Calculated properties

r2SCAN meta-GGA gives the (11-20) surface of LuAu3Sc2O6 (space group P63/mcm) a surface energy of 0.85 J/m2.

r2SCAN meta-GGA gives Sr<sub>7</sub>Nb<sub>2</sub>O<sub>12</sub> (space group R32, no. 155) a volume of 15.5 Å³/atom.

r2SCAN meta-GGA gives Lu<sub>7</sub>AgGe<sub>4</sub>O<sub>20</sub> (space group P-1, no. 2) a volume of 13.4 Å³/atom.

r2SCAN meta-GGA predicts that CsBa<sub>7</sub>Ir<sub>12</sub>O<sub>36</sub>(O<sub>2</sub>) (space group R3, no. 146) has a net moment of 0.00 μB/atom.

r²SCAN+U+rVV10 predicts that CrICl (space group Cm, no. 8) has a net moment of 0.00 μB/atom.

HSE06 hybrid DFT predicts that V2O5 (space group C2) has an energy of formation of -2.35 eV/atom. Measurements on V2O5 (Pmmn) find a formation enthalpy of -1558 kJ/mol (298 K).

r²SCAN+rVV10 gives NaLi<sub>2</sub>Mg<sub>6</sub>Ga<sub>3</sub>Te<sub>12</sub> (space group I-42m, no. 121) a volume of 32.3 Å³/atom.

r²SCAN+rVV10 predicts that wadeite-type potassium tetrasilicate has an energy of formation of -2.91 eV/atom. Measurements on K2Si4O9 (P-1) find a formation enthalpy of -4310 kJ/mol (298 K, thermochemical tables).

r²SCAN+rVV10 gives NaSn<sub>6</sub>Ge<sub>24</sub>MoTe<sub>32</sub> (space group Cm, no. 8) (remark: the magnetic order is undecided) a net moment of 0.05 μB/atom.

r²SCANh gives TlIn6Al8IrO24 (space group P-3m1) a volume of 10.8 Å³/atom.

r2SCAN meta-GGA gives NaFe<sub>2</sub>Ni (space group Cmcm, no. 63) a volume of 16.5 Å³/atom.

r²SCAN+D4 gives Ti<sub>2</sub>N<sub>3</sub>H<sub>2</sub> (space group R-3m, no. 166) a net moment of 0.00 μB/atom.